| Crystal | Symmetry | Case | Method | Remark | Theoretical E_gap [eV] | experiment |
|---|---|---|---|---|---|---|
| C5H9NO3S | P1 | at 3 GPa | HSE06+D3(BJ) | - | 5.46 | - |
| Ruddlesden-Popper Ba2ZrO4 | I4/mmm | +1.5% shear strain between [001] and [100] | GLLB-SC | - | 5.93 | - |
| CrCuAl | I4mm | - | HSE06 | not the ground state; doubtful | 0.00 | - |
| C4H6N6O3 | C2/c | +2.4% biaxial strain in the (001) plane | EV93 | - | 2.45 | - |
| AuNi3 | I4/mmm, no. 139 | - | HSE12s | - | 0.00 | - |
| BaAl2O4 | P6322 | +1.2% biaxial strain in the (0001) plane | PBE0 | - | 6.21 | BaAl2O4 (P63): optical gap = 6.5 eV (roughly, at 10 K, by ultraviolet excitation spectroscopy, on a powder) |
| rhombohedral FeBiO3 | R3c, no. 161 | - | r2SCAN+rVV10 | - | 1.81 | - |
| NaCl-type CdSe | - | ε_[001] = -0.75%, uniaxial | HSE06 | doubtful | 0.34 | unstrained CdSe (wurtzite, P63mc): band gap = 1.73 eV |
| W3MoO12 | I4mm | +2% biaxial strain in the (110) plane, other dimensions held | evGW0@PBEsol | - | 1.35 | - |
| WNbNaO6 | P-421m, no. 113 | - | PBEsol | - | 2.41 | - |
| C14H16N2Se6 | P-1, no. 2 | under 4 GPa | HSE06+D3(BJ) | - | 1.34 | - |
| Ta2WMoSe8 | P-6m2 | +0.8% uniaxial strain along [11-20] | HSE06+D3(BJ) | - | 0.00 | - |